Ca3ScCrO6 in R-3c was studied in r2SCAN meta-GGA, where its incompressibility equals 132 GPa.

tetragonal BaNb4O6 in P4/mmm was studied in r2SCAN meta-GGA, where its incompressibility equals 203 GPa.

Within r2SCAN meta-GGA, mu-W6Fe7 is found to have an incompressibility of 218 GPa.

Within r2SCAN meta-GGA, cubic AcNi2 in Fd-3m is found to have an incompressibility of 99 GPa.

Within r2SCAN meta-GGA, perovskite-type YRh3B in Pm-3m is found to have an incompressibility of 193 GPa.

tetragonal NbW4Si10 in I4/mmm was studied in DFT (PBEsol), where its incompressibility equals 223 GPa.

Within r2SCAN meta-GGA, tetragonal BaPdIn2Ge in I4mm is found to have an incompressibility of 62 GPa.

NaTl3Se4 in P2/c was studied in r2SCAN+rVV10, where its incompressibility equals 40 GPa.

Y3Fe2Ga3O12 garnet was studied in r2SCAN+U, where its incompressibility equals 172 GPa.

Within r2SCAN+rVV10, Zn2TaN3 in Pmc21 is found to have an incompressibility of 129 GPa.

Within r2SCAN+rVV10, Sc6SbSe5 in C2/m is found to have an incompressibility of 86 GPa.

Within r2SCAN meta-GGA, orthorhombic CsPd2F5 in Imma is found to have an incompressibility of 40 GPa.

LuRh3B in Pm-3m was studied in r2SCAN+rVV10, where its incompressibility equals 209 GPa.

orthorhombic Sr2Rh3 in Cmce was studied in r2SCAN meta-GGA, where its incompressibility equals 77 GPa.

Sr2RhCu in R3m was studied in r2SCAN+rVV10, where its incompressibility equals 29 GPa.

Within r2SCAN meta-GGA, tetragonal MgHf2Pt2 in P4/mbm is found to have an incompressibility of 152 GPa.

Within r2SCAN meta-GGA, orthorhombic Cu2SiTeS2 in Imm2 is found to have an incompressibility of 75 GPa.

Within r2SCAN meta-GGA, hexagonal Li2CuP in P6_3/mmc is found to have an incompressibility of 65 GPa.

Within r2SCAN+U, tetragonal cesium tetrafluoromanganate(II) in I4/mmm is found to have an incompressibility of 38 GPa.

Within r2SCAN meta-GGA, Mn2Pd3 in I4/mmm is found to have an incompressibility of 147 GPa.

TlInS in P31m was studied in r2SCAN+rVV10, where its incompressibility equals 30 GPa.

rhombohedral Sc7PI12 in R-3 was studied in r2SCAN+rVV10, where its incompressibility equals 26 GPa.

hexagonal Nb2Ni3Ga in P6_3/mmc was studied in r2SCAN meta-GGA, where its incompressibility equals 201 GPa.

orthorhombic Pb3Ti2O7 in Cmc2_1 was studied in r2SCAN+rVV10, where its incompressibility equals 79 GPa.

Fe13Pb3 in Pm-3m was studied in r2SCAN meta-GGA, where its incompressibility equals 125 GPa.

rhombohedral YIn2Te4 in R-3m was studied in r2SCAN meta-GGA, where its incompressibility equals 24 GPa.

Within r2SCAN meta-GGA, orthorhombic InV2O5 in Cmcm is found to have an incompressibility of 176 GPa.

monoclinic Ge2AsTe4 in C2/m was studied in r2SCAN+rVV10, where its incompressibility equals 44 GPa.

Within r2SCAN meta-GGA, inverse perovskite Sm3InN is found to have an incompressibility of 86 GPa.

Within r2SCAN+rVV10, Cu2TaPdTe4 in P-42m is found to have an incompressibility of 35 GPa.

orthorhombic PdZnIn in Cmcm was studied in r2SCAN+rVV10, where its incompressibility equals 113 GPa.

When YTe (Fm-3m) is measured, the bulk modulus is 67 GPa (powder, high-pressure energy-dispersive XRD). B1 yttrium monotelluride was studied in r2SCAN+rVV10, where its incompressibility equals 69 GPa.